Simulation summary

At the LDA level, Ga-substituted rutile TiO2 (8-f.u. supercell, 2 Ga_Ti, 1 oxygen vacancy) (lowest arrangement found, (110) film at -2% biaxial strain, space group Cm, the ideal rutile cell's axes a ≤ b) (remark: not checked against measurements; for one orientation of the dopants) shows a cell length a of 4.541 angstrom, a b-axis length of 4.541 angstrom, a unit-cell edge length c of 2.887 angstrom, a volume per f.u. of 29.70 Å³ and a maximum angular distortion of the unit cell from 90° of 3.8 deg. At the r2SCAN+rVV10 level, GaN in the NaCl (B1) structure containing 33.3% magnesium and 16.7% niobium on the metal sites (stress-free, one quasi-random Ga24Mg16Nb8N48 cell) (remark: not checked against measurements) shows an a-axis lattice parameter of 4.301 angstrom. At the LDA level, B1-phase GaN with Ti occupying 18.8% of the cation sites and 6.25% of the cation sites vacant for charge compensation (stress-free, one quasi-random Ga36Ti9N48 cell) (remark: not checked against measurements) shows an a-axis lattice parameter of 4.189 angstrom. At the r2SCAN level, wz-AlN:Mg,Sn with 16.7% Mg and 16.7% Sn as percentages of all cation sites (stress-free, one quasi-random Al32Mg8Sn8N48 cell) (remark: not checked against measurements) shows an a-axis lattice parameter of 3.213 angstrom and a cell parameter c of 5.143 angstrom. At the PBEsol level, wurtzite AlN with Mg on 12.5% of the cation sites and Hf on 12.5% of the cation sites, with the dopants confined to every second basal plane (stress-free, Al36Mg6Hf6N48 cell) (remark: not checked against measurements) shows an a-axis lattice parameter of 3.202 angstrom and a cell parameter c of 5.062 angstrom. According to r2SCAN+rVV10, Pca2₁ Hf0.5Zr0.5O2 with an uncompensated oxygen-vacancy concentration of 3.12% of the O sublattice (stress-free, one quasi-random Hf16Zr16O62 cell) (remark: not checked against measurements) has an a-axis lattice parameter of 5.247 angstrom, a b-axis lattice constant of 5.041 angstrom and a cell parameter c of 5.044 angstrom. According to PBEsol, Ni5Al3 (No. 65) (with the a axis shorter than b) has an a-axis length of 6.5769 angstrom, a cell length b of 7.3931 angstrom and a cell parameter along the c axis of 3.7206 angstrom. At the LDA level, a rutile TiO2 supercell (8 formula units) with 1 N and 1 F substituting for O atoms (lowest arrangement found, stress-free, space group Cm, the ideal rutile cell's axes a ≤ b) (remark: not checked against measurements) shows a cell length a of 4.564 angstrom, a b-axis length of 4.564 angstrom, a unit-cell edge length c of 2.939 angstrom, a volume per f.u. of 30.61 Å³ and a maximum angular distortion of the unit cell from 90° of 0.8 deg. When Lu2Ir3Si5 (Ibam) is measured, a = 9.915, b = 11.287, c = 5.722 Å (orthorhombic U2Co3Si5 type, 300 K, Ibam setting, powder XRD, on the paper's own axes). According to r2SCAN, Lu2Ir3Si5 (No. 72) (axes c < a < b) has an a-axis length of 9.950 angstrom, a cell length b of 11.279 angstrom and a cell parameter along the c axis of 5.749 angstrom. According to LDA, sphalerite-structure ZnO:Sr (4.17 at.% of cations) (stress-free, one quasi-random Zn46Sr2O48 cell) (remark: not checked against measurements) has an a-axis lattice parameter of 4.524 angstrom. At the r2SCAN level, Mg-doped polar orthorhombic Hf0.5Zr0.5O2 (Pca2₁) with Mg on 3.12% of cation sites and charge-compensating vacancies on 1.56% of O sites ((111) film at -2% biaxial strain, one quasi-random Zr16Hf15MgO63 cell) (remark: not checked against measurements) shows an a-axis lattice parameter of 5.211 angstrom, a b-axis lattice constant of 5.024 angstrom and a cell parameter c of 5.057 angstrom. At the r2SCAN level, Y-doped layered hexagonal GaN (16.7% of cation sites, layers held flat) (clamped to the wurtzite phase's (0001) plane at 0% biaxial strain, one quasi-random Ga40Y8N48 cell) (remark: not checked against measurements) shows an a-axis lattice parameter of 3.292 angstrom and a cell parameter c of 5.205 angstrom.